Simulation summary

r²SCAN+rVV10 gives rhombohedral WSnTiO₇ in R3̄m, no. 166 a density of 5.74 g/cm³, an energy above competing phases of 285 meV/atom and a cohesive energy of 5.92 eV/atom.
r²SCAN gives triclinic Sr₆GeRu₃SbO₁₈ in P1, no. 1 a formation energy of -2.18 eV per atom.
r²SCAN gives a MAB phase manganese aluminum boride(111) slab a surface energy of 2.07 J/m².
r²SCAN gives a tetragonal Ti₅N₄(001) slab in I4/m, no. 87 a work function of 2.92 eV.
r²SCAN predicts that monoclinic Sn₂AlCu in C2/m, no. 12 has a computed band gap of 0.00 eV.
G0W0@HSE06 predicts that cubic Co₅O₈As in F4̄3m, no. 216 (start: HSE06) has a band gap by G0W0 from HSE06 of 2.31 eV, a least direct gap within one spin by G0W0 from HSE06 of 2.47 eV, a splitting of the conduction edge between the spins by G0W0 from HSE06 of 0.39 eV and a splitting of the valence edge between the spins by G0W0 from HSE06 of 0.07 eV.
HSE06 gives βII-lithium orthovanadate a computed least direct gap of 5.81 eV. Measurements on Li3VO4 (Pmn21) find an optical gap of 3.87 eV (single crystal, UV-visible transmission edge).
r²SCAN+rVV10 predicts that Sn3Sb2Te6 in R-3m has a volume of 32.3 Å³ per atom.
HSE06 predicts that HgMnTe in P4/nmm has a magnetic moment of 0.00 μB per atom.
r²SCAN+rVV10 predicts that a trigonal ScZn₂LiS₄(0001) slab in P3̄m1, no. 164 has an ionization energy of 4.34 eV.
r²SCAN gives monoclinic Mg₃SeS₂ in Cc, no. 9 a formation energy of -1.58 eV per atom.
r²SCAN predicts that monoclinic TaFe₂Ca₂N₅ in P2₁/c, no. 14 has a magnetic moment of 0.00 μB per atom.
HSE06 predicts that monoclinic Ag₂Se (silver selenide) in C2/m, no. 12 has a volume of 27.8 Å³ per atom. When Ag2Se (P212121) is measured, the volume is 19.80 Å³/atom (diffraction).
r²SCAN+rVV10 predicts that FeAlSb in P4/mbm has a density of 6.45 g/cm³, an energy above competing phases of 212 meV/atom, a cohesive energy of 3.80 eV/atom and a states at Fermi level of 0.37 per eV per atom.
r²SCAN+rVV10 predicts that orthorhombic IrInCoS₄ in Imma, no. 74 has a density of 6.24 g/cm³, an energy above competing phases of 37 meV/atom and a cohesive energy of 4.50 eV/atom.
r²SCAN+U gives monoclinic TcMo₂O₈ in C2/m, no. 12 a formation energy of -1.84 eV per atom.
r²SCAN gives Ta2Zn4N in P2/m a magnetic moment of 0.00 μB per atom.
r²SCAN+U predicts that tetragonal GaMnMgCuO₄ in I4̄, no. 82 (remark: the magnetic order is undecided) has a lead of parallel spins over the best other order of 0.0 meV per magnetic atom.
r²SCAN gives monoclinic AgPt₃O in P2/m, no. 10 a density of 16.03 g/cm³, an energy above competing phases of 48 meV/atom, a cohesive energy of 4.74 eV/atom and a states at Fermi level of 0.72 per eV per atom.
r²SCAN gives a tetragonal Al₉Fe₆Ge(001) slab in P4/nmm, no. 129 a surface energy of 1.38 J/m².
PBEsol gives orthorhombic ScSrO in Cmcm, no. 63 (remark: the magnetic order is undecided) a largest atomic moment of 0.19 μB, a magnetisation of 0.04 T and a size of the spin polarisation at Fermi level of 1 %.
PBEsol+DMFT at 600 K with a fixed double counting, paramagnetic gives tetragonal Pd₁₄FeTi₅ in P4/m, no. 83 (double counting: fixed, bands: pbesol, kelvin: 600) a paramagnet's gap by DMFT of 0.0 eV, a mass enhancement by DMFT of 2.40, an electronic heat capacity coefficient γ by DMFT, per formula unit of 76.7 mJ/(mol K²), a paramagnet's largest lasting local moment along one axis by DMFT of 1.67 μB and a largest instantaneous local moment along one axis by DMFT of 2.30 μB.
r²SCAN predicts that orthorhombic OsCoNb in Imma, no. 74 has a formation energy of -0.12 eV per atom.
r²SCAN gives rhombohedral Ir₁₃Mn₃ in R3̄m, no. 166 a largest atomic moment of 3.52 μB, a magnetisation of 0.00 T, a size of the spin polarisation at Fermi level of 0.00 % and a lead of parallel spins over the best other order of -187 meV per magnetic atom.
HSE06 gives orthorhombic CaMgO₂ (calcium magnesium oxide) in Pmmn, no. 59 a computed band gap of 5.95 eV.
r²SCAN+U, by a search for non-collinear orders gives FeRhO3 in Pna21 a net moment with spins free to turn of 0.00 μB per formula unit.
r²SCAN+rVV10 predicts that monoclinic PtO₅Se in P2₁/c, no. 14 has a volume of 12.6 Å³ per atom.
r²SCAN predicts that trigonal CuYLa₂O₅ in P3̄m1, no. 164 has a formation energy of -3.19 eV per atom.
r²SCAN gives trigonal Al₆Rh₄FeLi in P3̄m1, no. 164 a largest atomic moment of 2.01 μB, a magnetisation of 0.00 T, a size of the spin polarisation at Fermi level of 0.00 % and a lead of parallel spins over the best other order of -14 meV per magnetic atom.
r²SCAN predicts that hexagonal Ta₃ScN₆ in P6₃22, no. 182 has a density of 8.81 g/cm³, an energy above competing phases of 419 meV/atom and a cohesive energy of 6.70 eV/atom.
r²SCAN predicts that Zn2Au2O3 in C2/c has a density of 9.67 g/cm³, an energy above competing phases of 192 meV/atom and a cohesive energy of 3.41 eV/atom.
r²SCAN+rVV10 predicts that orthorhombic InMg₄PSe₄ in Pmc2₁, no. 26 has a formation energy of -1.23 eV per atom.